GaCdAsS (R3m) was studied in HSE06, where its calculated band gap equals 1.4 eV.
SnHfO4 (Cmmm) was studied in r2SCAN+rVV10, where its G-modulus equals 103 GPa and its Young's modulus (Y) equals 267 GPa.
Within r2SCAN, Zn2Au3Sr (Cmcm) is found to have a net spin moment of 0.0 μB/atom.
Zn16CdMg15S32 (I-4m2) was studied in r2SCANh, where its enthalpy of formation equals -1.3 eV atom⁻¹.
A neutral N monovacancy in Co2La3B2N3 (I4/mmm) (under nitrogen-rich conditions) was studied in r2SCAN, where its defect formation enthalpy ΔH_f equals 2.3 eV.
Within r2SCAN, the PtNiGe2 (011) surface (P21/m) is found to have an adsorption energy of intact H2O (r²SCAN) of -0.27 eV.
Within r2SCAN+rVV10, the (001) surface of ZrSnSe3 (Pnma) is found to have a surface energy σ of 0.2 J/m^2.
CuHf15Ge16 (Cm) was studied in PBEsol, where its volume equals 18 Å³ per atom.
A neutral Ca monovacancy in takedaite (calcium orthoborate) (under calcium-rich conditions) was studied in r2SCAN, where its defect formation enthalpy ΔH_f equals 10.1 eV.
Within HSE06, W10O29 (P2/m) is found to have a calculated band gap of 0.0 eV.
Within r2SCAN+rVV10, the CdHg2SeS2 (010) surface (Imm2) (atoms: as cut) is found to have an ionization energy (IE) calculated with a semilocal XC functional of 5.49 eV and an EA (semi-local DFT) of 5.35 eV.
Zr15ReO32 (P1) was studied in r2SCAN, where its calculated band gap equals 2.0 eV.
Ge2Se3 (R-3m) was studied in r2SCAN+rVV10, where its volume equals 22 Å³ per atom.
Within r2SCAN+U ΔSCF, scaled to measurement, LaMgAl11O19 (lanthanum magnesium hexaaluminate) (P63mc) is found to have an estimated energy of the first Ce³⁺ 4f–5d absorption band of 4.46 eV.
Within HSEsol, Al16Pb7CaTe32 (I422) is found to have a net spin moment of 0.0 μB/atom.
the SnNi7P2 (116) surface (I4/mmm) was studied in RPBE (remark: on (116), C next to Ni, O to Ni and Sn), where its RPBE energy barrier for dissociative chemisorption of CO(g) equals 1.97 eV, its DFT-RPBE CO dissociation barrier relative to the adsorbed molecule equals 3.71 eV, its E_TS for CO dissociation in RPBE equals 1.97 eV and its final-state energy E_FS for CO dissociation (adjacent fragments, RPBE) equals 0.87 eV.
ZnRe4Ti5 (P4/mmm) was studied in r2SCAN, where its bulk modulus B equals 199 GPa.
LiKTe (P4/nmm) was studied in HSE06+D3, where its volume equals 27 Å³ per atom. As measured, LiKTe (P4/nmm) has a volume of 30.12 Å³/atom (diffraction).
Ga2Mn3O8 (C2/m) was studied in r2SCAN+U, where its density equals 5.19 g/cm³ and its ΔE vs. competing phases equals 71 meV per atom.
F at an interstitial site in HgCuAgSiSe4 (I-4) was studied in the study of a defect (r2SCAN, against HSE06's band edges), where its ΔH_f of the defect at E_F = E_VBM + E_g/2 in its most favorable growth limit equals 1.78 eV and its energy to form the interstitial from its elemental reservoir at a mid-gap Fermi level equals -2.29 eV.
Within r2SCAN+rVV10, HgGd2 (P63/mmc) is found to have an enthalpy of formation of -0.4 eV atom⁻¹.
MnZn23Cd8Te32 (P-42m) was studied in r2SCAN+rVV10 (remark: the magnetic order is undecided), where its largest local moment equals 4.36 Bohr magnetons, its magnetization equals 0.03 T and its energy change from FM to the most stable non-FM ordering equals 0.0 meV per magnetic atom.
Within r2SCAN, Zn8Ir4Ca (I4/mmm) is found to have a density of 10.86 g/cm³, a ΔE vs. competing phases of -2 meV per atom, a crystal binding energy relative to isolated atoms of 3.62 eV atom⁻¹ and a density of states at the Fermi energy of 0.33 per eV per atom.
Pd4Sr3Sb4 (Immm) was studied in r2SCAN, where its volume equals 24 Å³ per atom.
RbBS2 (R-3c) was studied in the study of doping limits (r2SCAN+rVV10, against HSE06's band edges), where its n-type doping limit below the conduction band minimum equals 0.86 eV.
NiCuSbS3 (P212121) was studied in r2SCAN, where its enthalpy of formation equals -0.4 eV atom⁻¹.
AlZnSbTe (R3m) was studied in r2SCAN+rVV10, where its density equals 4.89 g/cm³, its ΔE vs. competing phases equals 137 meV per atom and its crystal binding energy relative to isolated atoms equals 2.93 eV atom⁻¹.
Within HSE06 with spin-orbit coupling where it matters, at 300 K, Sn2P2Se6 (tin selenohypodiphosphate) (P21/c) is found to have a density of states effective mass of holes calculated with the HSE06 hybrid functional of 1.59 m₀.
Within r2SCAN+rVV10, HfRhCu2 (F-43m) is found to have an enthalpy of formation of -0.3 eV atom⁻¹.
Pd15SnB8 (Cm) was studied in r2SCAN, where its bulk modulus B equals 169 GPa.
Within r2SCAN+U ΔSCF, scaled to measurement, BaZnF4 (barium zinc fluoride) (Cmc21) is found to have an estimated energy of the first Ce³⁺ 4f–5d absorption band of 4.72 eV.
Within r2SCAN+rVV10, FeRh5Ga4 (P4/mmm) is found to have a density of 10.56 g/cm³, a ΔE vs. competing phases of 17 meV per atom, a crystal binding energy relative to isolated atoms of 5.27 eV atom⁻¹ and a density of states at the Fermi energy of 0.31 per eV per atom.